crystal, space group, measured, method, volume per atom [A^3/atom]
CsRbCl2, P4/mmm, -, DFT (PBEsol), 38
monoclinic CoCu, P2/m, -, MEAM (force field), 12
cubic Cu₅NiAl₂, Pn3̄m, -, EAM (force field), 13
CrB-type CaSi, Cmcm, volume = 24.22 Å³/atom (diffraction), DFT (PBEsol), 23